First-principles data

Crystal & Space group & Method & Volume [Å³/atom] & experimental value \\
\hline
LiSr3AlSb2Se2 & P21/c & r²SCAN+rVV10 & 29 & - \\
TaNbN$_2$ & P$\bar{6}$, No. 174 & r2SCAN meta-GGA & 11 & - \\
Ca$_2$Y$_2$Bi$_3$ & R$\bar{3}$m, No. 166 & r²SCAN+rVV10 & 36 & - \\
Ca$_7$Ta$_8$O$_{27}$ & R3m, No. 160 & HSE06 hybrid DFT & 14 & - \\
Zn9Al4Sb4Se9 & I-4 & r2SCAN meta-GGA & 25 & - \\
KRhTe & P4/nmm, No. 129 & r²SCAN+rVV10 & 26 & - \\
MgZn2O3 & P21/c & r2SCAN meta-GGA & 12 & - \\
Ba2Ti3TaAs4O2 & Pmma & r2SCAN meta-GGA & 20 & - \\
HgIn$_2$Se$_4$ & I$\bar{4}$, No. 82 & r²SCAN+rVV10 & 29 & volume = 28.00 Å³/atom (diffraction) \\
Ba$_3$LaBC$_{25}$F$_5$ & P3, No. 143 & r2SCAN meta-GGA & 12 & - \\
Ge$_3$SiTe$_4$ & R$\bar{3}$m, No. 166 & r²SCAN+rVV10 & 28 & - \\
InAl$_3$P$_4$ & Pmc2$_1$, No. 26 & r2SCAN meta-GGA & 22 & - \\
LaCuGeN & P4/nmm & r2SCAN meta-GGA & 17 & - \\
Mo$_{13}$C$_{10}$ & Imm2, No. 44 & GGA-PBEsol & 11 & - \\
Ba$_{16}$Y$_7$AuMo$_8$O$_{48}$ & C2/m, No. 12 & r²SCAN+U & 15 & - \\
CaHf$_4$O$_9$ & P$\bar{1}$, No. 2 & r2SCAN meta-GGA & 12 & - \\
CaVO$_3$ & R$\bar{3}$c, No. 167 & GGA-PBEsol & 10 & - \\
ThCoGeN & P4/nmm, No. 129 & r2SCAN meta-GGA & 17 & - \\
hollandite-type BaRu$_6$O$_{12}$ & - & r2SCAN meta-GGA & 12 & - \\
InGa$_3$O$_6$ & P$\bar{1}$, No. 2 & HSE06 hybrid DFT & 11 & - \\
ZnBeAlPN$_4$ & I$\bar{4}$, No. 82 & r2SCAN meta-GGA & 9 & - \\
CrV3O9 & P63/mmc & r2SCAN meta-GGA & 19 & - \\
UB$_6$O$_{12}$ & R$\bar{3}$, No. 148 & r2SCAN meta-GGA & 17 & - \\
SrCaO$_2$ & P4/mmm, No. 123 & r2SCAN meta-GGA & 16 & - \\